Computed values

Hf3TaGa2 [Fmm2, No. 42] | r2SCAN meta-GGA (remark: +1.90 eV on another face) | r2SCAN-calculated ΔΔE_ads(H − N): 2.43 eV
BaCu2Te2 [Pnma] | DD-r2SCANH with spin-orbit coupling | offset of the lowest direct gap above the band gap computed with DD-r²SCANH: 0.00 eV
Sc2Ni2In [P4/mbm, No. 127] | DFT (PBEsol) | theoretical band gap: 0.00 eV
LaSb3Se6 [P2_1/m, No. 11], (001)-oriented surface | r2SCAN meta-GGA | specific surface energy: 0.12 J/m^2
ZrNbN2 [P6_3/mmc, No. 194] | r2SCAN meta-GGA | shear modulus: 135 GPa | E: 351 GPa
ordered ZnSiAs0.5P1.5 [C2, No. 5], (11-1)-oriented surface | band alignment (HSE06, as a correction to r2SCAN+rVV10) (remark: about 0.5 eV more on a face of like energy) | ΔEc relative to CdTe (HSE06, most stable surface): 0.29 eV
CoZr7O16 [P1] | r2SCAN meta-GGA | net magnetization: 0.00 Bohr magnetons per atom
AgMgGaTe3 [C2221] | r2SCAN+rVV10 | mean atomic volume: 31.2 Å3/atom
Mn3Ga4 [C2/m, No. 12], (11-2)-oriented surface | r2SCAN meta-GGA | specific surface energy: 1.04 J/m^2
Mg3Cu3Ga8 [Immm, No. 71] | r2SCAN meta-GGA | E_f: -0.13 eV per atom
ordered MgSe0.5S0.5 [P-4m2, No. 115] | QSGW | theoretical band gap: 5.59 eV
zinc-blende BP [F-43m, No. 216], Ni_B center | the study of a defect (r2SCAN, against HSE06's band edges) | defect formation energy at mid-gap under the most favorable growth conditions: 2.56 eV
ZrSnO3 [R-3], (0001) surface | r2SCAN+rVV10 | ionisation energy: 5.28 eV
Sc15RuGe32 [Cm, No. 8] | r2SCAN meta-GGA | shear modulus: 60 GPa | E: 145 GPa
kanonaite (MnAlSiO5) | r2SCAN+U | K0: 135 GPa
ZrSe3 [P2_1/m, No. 11] | r2SCAN+D4 | mean atomic volume: 24.4 Å3/atom; vs measured: volume = 23.74 Å³/atom (diffraction)
HfSe2 [Fd-3m, No. 227], (100)-oriented surface, sites: 1 | the study of adsorption in the RPA (on RPBE's orbitals and r2SCAN's structures) | ΔE_H* (RPA): 0.49 eV
AgGa5O8 [F-43m, No. 216] | r2SCAN meta-GGA | net magnetization: 0.00 Bohr magnetons per atom
Ba6Hf5S16 [I4/mmm, No. 139] | r2SCAN+rVV10 | hydrogenic donor ionization energy ED: 3.7 meV | effective donor Bohr radius aD: 35.1 Å | ε_static (point-charge screening): 51.4
quaternary Heusler VFeCoSi | the study of a magnetic slab (r2SCAN) | bulk-to-surface increase in magnetic moment Δμ of the most strongly magnetic species: -0.42 μ_B
VCr2C2 [Cmcm, No. 63] | DFT (PBEsol) | shear modulus: 120 GPa | E: 319 GPa
Fe10GaAl5 [I422] | r2SCAN meta-GGA | mean atomic volume: 12.6 Å3/atom
TmTa2Fe9 [R-3m, No. 166] | r2SCAN meta-GGA | K0: 169 GPa
Cu2CdSiTe2S2 [C2] | r2SCAN meta-GGA | mean atomic volume: 23.2 Å3/atom
BeZnGe2As4 [I-4] | r2SCAN meta-GGA | K0: 73 GPa
Ba2Cu2HfS5 [C2/m] | r2SCANh | net magnetization: 0.00 Bohr magnetons per atom
NiNb2O6 [P4_2/mnm, No. 136] | r2SCAN meta-GGA | theoretical minimum vertical gap between the valence and conduction bands: 2.30 eV; vs measured: NiNb2O6 (columbite-type orthorhombic, Pbcn): band gap = 2.2 eV
Ti3Tc2Zn [P4/mmm, No. 123] | r2SCAN meta-GGA | mean atomic volume: 15.1 Å3/atom
cubic double perovskite NaBa2OsO6 | r2SCAN meta-GGA | net magnetization: 0.10 Bohr magnetons per atom; vs measured: saturation moment per atom = 0.02 μB (double perovskite)
Ba3MgIr2O9 [P6_3/mmc, No. 194] | DFT (PBEsol) | K0: 121 GPa
Pd5Te [C2/m, No. 12] | RPBE (remark: −2.67 eV on another face) | O adsorption energy minus OOH adsorption energy (RPBE): -2.34 eV
Pb2HfZrO6 [R3] | r2SCAN meta-GGA | E_f: -2.74 eV per atom